First-principles data

We ran SevenNet-l3i5 (machine-learned potential) on Ti3MoZn2 (space group Cmmm) (remark: without LO-TO splitting) and found that its top zone-centre optical mode is 231 1/cm. When C10H10Cl2CdN6O2 (space group P-1) (3 GPa) is calculated with PET-OMat-S+D3(BJ) (machine-learned potential) (remark: without LO-TO splitting), the top zone-centre optical mode is 3377 1/cm. We ran WC on cubic barium silicide (remark: without LO-TO splitting) and found that its top zone-centre optical mode is 374 1/cm. As measured, BaSi2 (orthorhombic, Pnma) has a highest zone-centre phonon of 486 cm⁻¹ (film, Raman microscopy). We ran SevenNet-0 (machine-learned potential) on MoSn3S5Se3 (space group Cm) (remark: without LO-TO splitting) and found that its top zone-centre optical mode is 275 1/cm. We ran PET-MAD-S 1.6 (machine-learned potential) on Ba2IrRhAs2F2 (space group P-4m2) (remark: without LO-TO splitting) and found that its top zone-centre optical mode is 279 1/cm. We ran MACE-MPA-0+D3(BJ) (machine-learned potential) on calcium orthosilicate (space group P21/m) (remark: without LO-TO splitting) and found that its top zone-centre optical mode is 913 1/cm. When YSc2SnC (space group P4/mmm) is calculated with vdW-DF2 (remark: without LO-TO splitting), the top zone-centre optical mode is 443 1/cm. When Au4NiCd (space group P4/mmm) is calculated with MACE-MPA-0 (machine-learned potential) (remark: without LO-TO splitting), the top zone-centre optical mode is 163 1/cm. We ran PBEsol on a sheet of MgCl2 (-0.5% biaxial strain in its plane) (remark: without LO-TO splitting) and found that its top zone-centre optical mode is 400 1/cm. When NaLi2YP2 (space group P-3m1) is calculated with PBEsol (remark: without LO-TO splitting), the top zone-centre optical mode is 448 1/cm. When Pt2FeCo (space group Imm2) is calculated with PBEsol (remark: without LO-TO splitting), the top zone-centre optical mode is 289 1/cm. We ran r2SCAN on InGeP (space group Cm) (remark: without LO-TO splitting) and found that its top zone-centre optical mode is 298 1/cm. When C22H24Te4 (space group P-1) is calculated with rVV10 (remark: without LO-TO splitting), the top zone-centre optical mode is 3113 1/cm. When Au7Al3 (space group C2/m) is calculated with MACE-MPA-0 (machine-learned potential) (remark: without LO-TO splitting), the top zone-centre optical mode is 266 1/cm. When ScAl2CNO (space group R-3m) is calculated with MACE-MPA-0 (machine-learned potential) (remark: without LO-TO splitting), the top zone-centre optical mode is 680 1/cm. When Mg2Y3Al (space group P-3m1) is calculated with PET-OMat-S (machine-learned potential) (remark: without LO-TO splitting), the top zone-centre optical mode is 234 1/cm.